DFT results

* brannerite-type thorium titanate: HSE computed smallest direct gap 4.869 eV
* (10-10)-oriented wurtzite zinc telluride surface (P6_3mc), 3.7 Å thick: HSE06@PBE computed smallest direct gap 3.075 eV; vs measured: ZnTe (P63mc): band gap 2.3 eV (nanostructure, micro-photoluminescence of single nanowires at room temperature)
* (110)-oriented alpha-copper indium diselenide surface, 6.1 Å thick: LDA computed smallest direct gap 1.016 eV; vs measured: bulk CuInSe2 (chalcopyrite, I-42d): band gap 1.0 eV (direct)
* ilmenite-type magnesium metastannate: HSE06@PBE computed smallest direct gap 4.583 eV
* PbSnSSe (R3m), (11-20) surface, 6.3 Å film: WC computed smallest direct gap 0.716 eV
* YKS2 (R-3m): r²SCAN computed smallest direct gap 3.450 eV
* ε-indium monoselenide (P-6m2), atomically thin sheet, 2L: HSE06@PBE computed smallest direct gap 1.680 eV; vs measured: InSe (P-6m2): optical gap 1.9 eV (film, 2 layers, 300 K, photoluminescence)
* (11-20)-oriented InScY2N4 surface (R-3m), 6.7 Å thick: HSEsol computed smallest direct gap 1.960 eV
* (11-20)-oriented AlCoO3 surface (R-3), 4.8 Å thick: PBE+U computed smallest direct gap 0.452 eV
* Ga3PAsSb (P3m1), (11-20) surface, 4.1 Å film: HSE computed smallest direct gap 2.350 eV
* AlBN2 (R3m): HSE06@PBE computed smallest direct gap 5.374 eV
* (001)-oriented diamond cubic silicon surface, d_slab = 9.5 Å, hydrogen termination: HSE computed smallest direct gap 1.983 eV; vs measured: bulk Si (diamond, Fd-3m): smallest direct gap 3.4 eV (approximate)
* (010)-oriented Ag2GeS3 surface (Cmc2_1), 10.4 Å thick: GGA-PBE computed smallest direct gap 1.033 eV; vs measured: bulk Ag2GeS3 (Cmc21): smallest direct gap 2.13 eV (powder, UV-vis diffuse reflectance)
* (11-20)-oriented ZnCdTe2 surface (P3m1), 11.3 Å thick: GGA-PBE computed smallest direct gap 1.521 eV
* MoSSe (Cm): HSE06@PBE computed smallest direct gap 1.951 eV
* AsSbCl3I3 (P3): HSE computed smallest direct gap 3.648 eV
* (11-20)-oriented ZnMgSSe surface (P3m1), 10.0 Å thick: HSE06@PBE computed smallest direct gap 3.492 eV
* SnGe (F-43m), (110) surface, 8.6 Å film, hydrogen-capped: PBE+D3(BJ) computed smallest direct gap 0.760 eV
* (11-20)-oriented ZnCdSe2 surface (P3m1), 4.1 Å thick: HSE06@PBE computed smallest direct gap 3.369 eV; vs measured: bulk ZnCdSe2 (alloy, F-43m): band gap 2.1 eV (experimental value quoted from Adachi's 2009 compilation)
* W2Se3S (Cm), atomically thin sheet, 1 layer thick: RPBE computed smallest direct gap 1.696 eV
* (110)-oriented rocksalt strontia surface, 9.0 Å thick: HSE06@PBE computed smallest direct gap 3.011 eV; vs measured: bulk SrO (NaCl type, Fm-3m): smallest direct gap 5.79 eV (single crystal, 2 K, direct gap at X point)
* (11-20)-oriented CuPt-type GaInAs2 surface, 10.6 Å thick: LDA computed smallest direct gap 0.776 eV; vs measured: Ga0.5In0.5As (alloy, F-43m): band gap 0.72 eV (polycrystal, 300 K, direct, n = 5e16 to 2.5e18 cm-3, photoconductivity)
* SnGeO4 (P21/c): HSE03 computed smallest direct gap 2.630 eV
* BaSiN2 (Cmce), (001) surface, 7.6 Å film: GGA-PBEsol computed smallest direct gap 1.972 eV; vs measured: bulk BaSiN2 (Cmce): optical gap 4.1 eV (roughly, at an unstated temperature)
* (001)-oriented zirconium titanate surface (P2/c), 5.2 Å thick: LDA computed smallest direct gap 2.928 eV; vs measured: bulk ZrTiO4 (alloy, Pbcn): band gap 3.65 eV (diffuse reflectance at room temperature)
* BiNaTe2 (R3m): PBE0@PBE computed smallest direct gap 2.193 eV
* GaAlO3 (R-3), (0001) surface, 17.9 Å film: GGA-PBE computed smallest direct gap 3.534 eV; vs measured: GaAlO3 (alloy, R-3c): band gap 6.45 eV (film, XPS energy-loss onset)
* (100)-oriented Al2Ga2InSb5 surface (Imm2), 4.5 Å thick: GGA-PBE computed smallest direct gap 1.312 eV
* (100)-oriented polar orthorhombic zirconium dioxide surface, 10.6 Å thick: HSE06@PBE (remark: doubtful: the cells may differ in a second way, such as a distortion that only some of them made, so their differences needn't come from the stated change) computed smallest direct gap 5.639 eV; vs measured: bulk ZrO2 (monoclinic, P21/c): smallest direct gap 5.3 eV (electron energy loss spectroscopy)
* (100)-oriented AgNaO2 surface (C2/m), 11.2 Å thick: GGA-PBEsol computed smallest direct gap 1.020 eV
* (11-20)-oriented LuY2LaO6 surface (P3m1), 5.5 Å thick: HSE06@PBE computed smallest direct gap 4.166 eV
* (100)-oriented Zn5SeTe4 surface (Imm2), 6.4 Å thick: PBE+D3 computed smallest direct gap 2.073 eV